| Compound | Symmetry | Case | Theory | Remark | Result | measured |
|---|---|---|---|---|---|---|
| HfSi5N8 | F-43m | - | DFT (PBEsol) | without LO-TO splitting | highest optical phonon frequency at Γ 1063 cm-1 | - |
| SrCaAsN | Cmcm | - | SevenNet-l3i5 (machine-learned potential) | - | formation enthalpy -0.8 eV/atom | - |
| BaSrLaTaO6 | Cm | [001] axis strained uniaxially by -3% | hybrid DFT (HSE06) | - | mean atomic volume 15 A^3/atom | - |
| Ta5Pb2C3 | R-3m | - | DFT (r2SCAN) | - | mean atomic volume 15 A^3/atom | - |
| thiourea phase V (CH4N2S) | - | - | r2SCAN+D4 | - | mean atomic volume 11 A^3/atom | volume = 11.27 Å³/atom (diffraction) |
| C5H3Cl2N | Fmm2 | - | r2SCAN+D3(BJ) | - | mean atomic volume 14 A^3/atom | - |
| HfSn3S4Te4 | C2 | - | BEEF-vdW | - | electronic DOS in a window of about ±0.4 eV centered on the Fermi energy 0.350 states/eV per atom | - |
| ordered MgSn0.5Si0.5N2 | I-42m | at 4.5 GPa | EV93 | - | conduction-band effective mass 0.27 mₑ | - |
| BaZrN2 | P4/nmm | - | hybrid DFT (HSE06) | - | a-axis lattice constant 4.150 angstrom; unit-cell edge length c 8.405 angstrom; volumetric mass density 5.887 g/cm^3; mean nearest-neighbor separation 2.230 angstrom; shortest bond length from N to its first coordination sphere 1.985 angstrom; maximum first-shell bond length around nitrogen 2.203 angstrom | a = 4.161, c = 8.392 Å (powder, diffraction) |
| ZnAl4As4Se | R3m | - | MACE-MPA-0 (machine-learned potential) | - | formation enthalpy -0.5 eV/atom | - |
| TiNbC | P-3m1 | P-3m1 configuration, 25% heteroatomic pairs | DFT (PBEsol) | - | mean atomic volume 13 A^3/atom | - |
| PtCo3Ag3Cu | P-4m2 | - | OFR2 | - | magnetization M 0.7 μB/atom | - |